First-principles data

When BaLaTe2 (barium lanthanum telluride) (R-3m, no. 166) is calculated with HSEsol+SOC, the volume is 36.6 Å^3/atom.

We ran WC on ordered BeSe0.5S0.5 (Cmmm, no. 65) and found that its volume is 16.3 Å^3/atom.

We ran LDA on AlScIrPt (F-43m) and found that its volume is 14.9 Å^3/atom.

When beta-Sn (I41/amd) is calculated with PBEsol+D3(BJ), the volume is 25.8 Å^3/atom. As measured, Sn (I41/amd) has a volume of 27.05 Å³/atom (diffraction).

We ran GGA-PBEsol on InGa2P2Sb (Cm, no. 8) and found that its volume is 24.6 Å^3/atom.

When V7Pt intermetallic (Im-3m, no. 229) is calculated with GGA-PBEsol, the volume is 13.1 Å^3/atom.

When YMgGa intermetallic (P6_3mc, no. 186) (at 4 GPa) is calculated with r²SCAN, the volume is 21.2 Å^3/atom. Experiment gives YMgGa (P-62m) at ambient pressure a volume of 22.47 Å³/atom (293 K, diffraction).

When Ta2VCo2Ni intermetallic (C2/m, no. 12) is calculated with r²SCAN, the volume is 13.0 Å^3/atom.

We ran GGA-PBEsol on CaAl2SnO6 (calcium aluminum tin oxide) (R3, no. 146) and found that its volume is 10.3 Å^3/atom.

We ran r²SCAN on Si3Ge3N8 (R-3m) and found that its volume is 9.0 Å^3/atom.

When RbTaF6 (Fm-3m) is calculated with r²SCAN+D3(BJ)-ATM, the volume is 25.9 Å^3/atom.

When HgCu2SiS2Se2 (Fmm2, no. 42) is calculated with LDA, the volume is 19.7 Å^3/atom.

We ran HSE on Ba2SrLaO4 (barium strontium lanthanum oxide) (C2/m, no. 12) and found that its volume is 18.8 Å^3/atom.

When BaSr3SSe3 (Pmmm, no. 47) is calculated with r²SCAN, the volume is 31.5 Å^3/atom.

When Co2PdSn4 (R-3m) (+0.75% biaxial strain in the (0001) plane) is calculated with MACE-MPA-0 (machine-learned potential), the volume is 19.5 Å^3/atom.

When Mg3Zn2Se5 (I-4m2) is calculated with HSE, the volume is 25.0 Å^3/atom.

We ran r²SCAN+D3(BJ)-ATM on Mg2Y2Cu2AsP3 (Cm) and found that its volume is 19.0 Å^3/atom.

We ran PET-OMAD-S (machine-learned potential) on Ba3SrAg4S6 (barium strontium silver sulfide) (Cm, no. 8) and found that its volume is 24.1 Å^3/atom.

When LaCoNiAs2 (lanthanum cobalt nickel arsenide) (I-4m2, no. 119) (-2% uniaxial strain along [001]) is calculated with GGA-PBEsol, the volume is 16.5 Å^3/atom.

We ran GGA-PBEsol on SrBiSe3 (strontium bismuth selenide) (C2/m, no. 12) and found that its volume is 31.6 Å^3/atom.

We ran r²SCAN on Nb11Os intermetallic (Immm, no. 71) (at 6 GPa) and found that its volume is 17.0 Å^3/atom.

We ran HSE on trigonal silver fulminate (AgNCO) (R-3) (at 8 GPa) and found that its volume is 13.9 Å^3/atom. In experiments on AgNCO (R-3) at ambient pressure, the volume is 16.27 Å³/atom (diffraction).

We ran r²SCAN+SOC on Zn4SSeTe2 (Amm2, no. 38) and found that its volume is 24.7 Å^3/atom.

When Ta8MnMo intermetallic (P-1, no. 2) is calculated with PET-OMat-S (machine-learned potential), the volume is 17.3 Å^3/atom.